| formula | space group | system | theory | remark | result |
|---|---|---|---|---|---|
| LaZr3N5(001) surface | C2/m, monoclinic | - | DFT (r2SCAN) | may be polar | surface energy 1.60 J/m² |
| Cs6InAs3 | P21/m | - | r2SCAN+rVV10 | - | density 4.84 g/cm³; energy above competing phases -53 meV/atom; cohesive energy 2.26 eV/atom |
| BiSbO2S | P21/m, monoclinic | - | r2SCAN+D4 | - | density 6.21 g/cm³; energy above competing phases 31 meV/atom |
| SrHfN2 | P4/nmm, tetragonal | - | DFT (r2SCAN) | - | bulk modulus 122 GPa |
| Na13Nb4O17 | P-1, triclinic | - | DFT (r2SCAN) | the magnetic order is undecided | largest atomic moment 0.84 μB; magnetisation 0.03 T; lead of parallel spins over the best other order 0.0 meV per magnetic atom |
| Cu6Si | Cmcm, orthorhombic | - | DFT (r2SCAN) | - | energy of formation -0.04 eV per atom |
| SrMn3InAl7Te16 | P1, triclinic | - | hybrid DFT (HSE06) | - | calculated band gap 1.86 eV |
| half-Heusler ZrCoBi | - | - | hybrid DFT (HSE06) | - | calculated band gap 1.32 eV |
| LaGaAl44Si14 | P4/m | - | DFT (r2SCAN) | - | net moment 0.00 μB per atom |
| Mn4AlBi4 | I4/m | element: Li | DFT (r2SCAN) | - | mean binding energy of Li in the voids 0.62 eV; mean voltage on filling with Li 0.62 V; swelling on filling with Li 30.5 %; Li atoms taken up per formula unit 4; energy above rivals once filled with Li 160 meV per atom |
| W2OsN(0001) surface | P-6m2, hexagonal | - | DFT (r2SCAN) | - | work function 5.76 eV |
| Te2SO7 | Pmn21, orthorhombic | - | r2SCAN+D4 | - | calculated band gap 3.63 eV |
| Y14H3O14F11 | R3, rhombohedral | site: Y1 | an estimate of Ce³⁺'s light (PBEsol ΔSCF and a learned potential's force constants, scaled to measurement) | - | estimated energy of Ce³⁺'s 5d-4f emission 2.67 eV |
| Ir2Ga2Ge | Pbcn, orthorhombic | - | DFT (r2SCAN) | - | volume 15.4 Å³ per atom |
| FeNiAl2 | P4/mmm, tetragonal | - | DFT (r2SCAN) | - | volume 11.9 Å³ per atom |
| Na2NbF6 | P-31m | - | DFT (r2SCAN) | - | bulk modulus 48 GPa |
| HgCd3TeSe3 | R3m, rhombohedral | - | r2SCAN+rVV10 | - | density 6.24 g/cm³; cohesive energy 2.46 eV/atom |
| ZnNi12O6(OH)8F6 | C2/m, monoclinic | - | r2SCAN+U | the magnetic order is undecided | net moment 0.20 μB per atom |
| Ni2Pt(131) surface | Cmcm, orthorhombic | - | DFT (r2SCAN) | - | adsorption energy of O by r2SCAN 0.23 eV |
| Ni3Al2Si | P-3m1, trigonal | - | DFT-PBEsol | - | calculated band gap 0.00 eV |
| Ba24AgIn15P32 | P1, triclinic | treated as non-magnetic | HSEsol | - | calculated band gap 0.33 eV |
| CaCu4O5 | Pmmn, orthorhombic | - | r2SCAN+U+rVV10 | - | net moment 0.00 μB per atom |
| MnTe2O5 | Pbcn | neutral O vacancy | r2SCAN+U | - | change of the net moment by a vacancy 0.00 μB |
| Hf8Cd2Al2N5 | P-3m1 | - | DFT (r2SCAN) | - | energy of formation -1.22 eV per atom |